crystal, space group, system, observed, method, remark, result
BaSO4, #62, "(100) surface, film thickness 13.3 Å", -, HSE12+SOC, -, electron affinity (EA) 0.49 eV
La2Pt3AgGe4, C222, "Zn substituting for Ge (site 3 of 3), 1 in 12", -, optB88-vdW, doubtful: it includes the strain energy of another functional's geometry, substitution energy 0.46 eV
mercury zinc telluride (HgZnTe2), #156, -, -, Stillinger-Weber (force field), -, atomic volume 30.9 Å^3/atom
hafnium nickel selenide (Hf6NiSe2), #189, "(10-10) surface, film thickness 19.0 Å", -, DFT (r2SCAN), -, electronic density of states near the Fermi level (within about 0.2 eV) 0.701 states/eV per atom
Pt4S5Te3, #6, "neutral sulfur interstitial (S_i), 24-atom supercell", -, rev-vdW-DF2, -, electronic density of states near the Fermi level (within about 0.4 eV) 0.214 states/eV per atom
Ca-Mg-Au compound CaMg2Au2, #123, "neutral antisite magnesium on the gold sublattice (Mg_Au), 30-atom supercell", -, hybrid DFT (HSE06), -, electronic density of states near the Fermi level (within about 0.4 eV) 0.400 states/eV per atom
Pd-Ni-Au compound Pd2NiAu, #166, "(10-10) surface, film thickness 4.0 Å", -, hybrid DFT (HSE06), -, electronic density of states near the Fermi level (within about 0.2 eV) 0.305 states/eV per atom; spin polarisation in the vicinity of the Fermi level -14.00 %; largest atomic spin magnetic moment 1.487 μB
tantalum tungsten molybdenum phosphide (Ta2WMoP4), #187, "niobium atom occupying a tantalum lattice site (Nb_Ta), 1 in every 8 substituted", -, OFR2, -, electronic density of states near the Fermi level (within about 0.4 eV) 0.428 states/eV per atom
Bi2O2BrI, #99, "sheet, number of layers: 1", -, HSE06+D3(BJ), doubtful: it includes the strain energy of another functional's geometry, enthalpy of formation -1.13 eV atom⁻¹
Pd-In compound Pd3In, #221, "cobalt atom occupying a palladium lattice site (Co_Pd), 1 in every 24 substituted", -, DFT (PBEsol), -, electronic density of states near the Fermi level (within about 0.4 eV) 0.747 states/eV per atom; spin polarisation in the vicinity of the Fermi level -15.84 %; total magnetic moment per cell 3.193 μB; largest atomic spin magnetic moment 1.981 μB
magnesium zirconium niobium nitride (Mg4ZrNb3N8), #166, "neutral antisite zirconium on the magnesium sublattice (Zr_Mg) (site 1 of 2), supercell size: 32 atoms, reference: pure elements", -, DFT (r2SCAN), -, energy of formation -1.43 eV
iridium sulfide (Ir2S3), #60, -, formation enthalpy = -56 kcal/mol (298 K), DFT (PBEsol), -, enthalpy of formation -0.48 eV atom⁻¹
molybdenum rhenium sulfide (MoReS4), #6, -, -, HSE06+D3(BJ), doubtful: it includes the strain energy of another functional's geometry, enthalpy of formation -0.79 eV atom⁻¹
scandium nickel phosphide (ScNiP), #62, "(100) surface, film thickness 9.4 Å", -, PBEsol+DMFT, -, largest persistent d-electron local moment in the paramagnet 0.074 μB; maximum short-time (τ = 0) d-shell moment 1.002 μB; quasiparticle mass enhancement 1.092
Ca2NH, R-3m, -, "Ca2NH (Fd-3m): volume = 16.28 Å³/atom (293 K, diffraction)", hybrid DFT (HSE06), -, atomic volume 16.0 Å^3/atom
CaIrO3-type MnGeO3, -, "neutral germanium vacancy (V_Ge), supercell size: 30 atoms, reference: pure elements", -, DFT (PBEsol), not the ground state; doubtful: two programs disagree under PBEsol, energy of formation 1.39 eV